First-principles data

Cu1 Hf2 N4 Y1 in Cmcm, No. 63
functional: DFT-PBEsol
formation enthalpy: -1.45 eV per atom

TaCo4Al5 in P4/mmm, +0.5% biaxial strain in the (001) plane
functional: DFT-HSE06
density of states N(E) averaged over approximately EF ± 0.2 eV: 0.271 states/eV per atom
E(ε) − E(0): 0.684 meV/atom
average in-plane normal stress (+ tensile, − compressive): 1.788 GPa

Zr6N in P-31m, +1% uniaxial strain along [11-20]
functional: DFT-r2SCAN
V/N: 20.8 Å^3/atom

Mg1 Ni2 Sb1 in Fm-3m, No. 225
functional: PET-OMat-S (machine-learned potential)
shear modulus (VRH average): 35.82 GPa
Hill-averaged Young's modulus: 97.08 GPa
c11: 130.7 GPa
c12: 102.1 GPa
c44: 65.02 GPa
νH: 0.355

Co1 Fe3 Pt2 in P2/m, No. 10, -1.2% biaxial strain parallel to (010)
functional: DFT-r2SCAN
calculated Eg: 0.00 eV

As1 Bi1 Fr3 Na2 Rb1 in P3m1, No. 156, same cell size and shape as Cs3RbNa2BiAs
functional: DFT-r2SCAN
average nearest-neighbor distance ⟨dNN⟩: 3.547 Å
average of the 11 shortest interatomic distances from the Fr site: 3.949 Å

Ir1 Nb1 Si1 in F-43m, No. 216
functional: DFT-PBEsol
remark: doubtful
ε∞ (isotropic average): 21.41
direction-averaged n(0): 4.627

Cl2 Cs3 O1 Rb1 in Immm, No. 71
functional: DFT-PBEsol
remark: doubtful
ε∞ (isotropic average): 2.801
direction-averaged n(0): 1.674

Co2 Fe1 Si1 in Pm-3m, No. 221
functional: DFT-PBEsol
theoretical density: 7.897 g/cm^3
average nearest-neighbor distance ⟨dNN⟩: 2.361 Å
unit-cell parameter a: 5.537 Å

B3 Cr5 in I4/mcm, No. 140, -0.75% biaxial strain parallel to (001)
functional: PET-MAD-S 1.6 (machine-learned potential)
V/N: 8.9 Å^3/atom
measured: unstrained B3 Cr5 (I4/mcm): volume 9.18 Å³/atom (diffraction)

Fe5 Ge1 Si2 in I4/mmm, No. 139
functional: SevenNet-0 (machine-learned potential)
V/N: 11.2 Å^3/atom

Al1 K1 Se2 in I4/mcm, No. 140, -1.2% biaxial strain parallel to (001)
functional: DFT-HSE06
calculated minimum direct band gap: 3.989 eV
median ħω of optical transitions: 7.252 eV
E(ε) − E(0): 1.370 meV/atom
average in-plane normal stress (+ tensile, − compressive): -0.673 GPa

Na1 S2 Sc1 in P63/mmc, No. 194
functional: DFT-HSE06
calculated minimum direct band gap: 3.448 eV

B2 PuS
functional: vdW-DF2
remark: without LO-TO splitting
ω_max(Γ): 127 1/cm

Mo2 Si1 in P-31m, No. 162
functional: LAK
density of states N(E) averaged over approximately EF ± 0.2 eV: 0.404 states/eV per atom

Li7 Pt1 in Fm-3m, No. 225
functional: SevenNet-l3i5 (machine-learned potential)
c11: 17.47 GPa
c12: 19.72 GPa
c44: 16.45 GPa